Simulation summary

According to r2SCAN, rhombohedral NaCd4As3 [R-3m, rhombohedral] has an average volume per atom of 24.6 Å^3/atom. Experiment gives it a volume of 24.12 Å³/atom (200 K, diffraction).

At the r2SCAN level, orthorhombic Fe4GaB4 [Immm, orthorhombic] shows a modulus of rigidity (G) of 129.7 GPa and a Young's modulus of 327 GPa.

At the derived from HSE06 and from r2SCAN's bands with HSE06's correction to the gap (with spin-orbit coupling) level, orthorhombic Ho2SeS2 [Immm, orthorhombic] (remark: 4f levels left out) shows a theoretical Eg (with SOC) of 2.56 eV.

At the r2SCAN, of the electrons alone, at long wavelengths level, rhombohedral LiBaIrH6 [R3m, rhombohedral] shows a refractive index of 1.880 and a linear birefringence of 0.052.

At the PBEsol level, hexagonal Na2Pt [P6/mmm, hexagonal] shows a resistivity ρ at 300 K of 8.5 μΩ cm.

At the r2SCAN level, orthorhombic Ti3Sn [Cmcm, orthorhombic] shows an average volume per atom of 18.0 Å^3/atom.

At the PBEsol level, alpha-gallium orthophosphate [P3_121, trigonal] shows a high-frequency relative permittivity of 2.76, a wavenumber of the lowest optical phonon at the Γ point of 50 cm^-1 and a wavenumber of the highest vibrational mode at the Brillouin zone center with TO–LO splitting of 1163 cm^-1. As measured, it has an electronic permittivity of 2.57 (optical).

According to r2SCAN+rVV10, cubic beryllium fluoride [I-43m, cubic] has a crystal density of 1.70 g/cm³, a decomposition energy (negative if stable) of 31 meV atom⁻¹ and an E_coh per atom of 5.38 eV/atom. Measurements on BeF2 (amorphous) find a density of 1.986 g/cm³ (298 K). Measurements on BeF2 (phase not stated) find a cohesive energy of 1502 kJ/mol (atomization energy of the solid, per formula unit).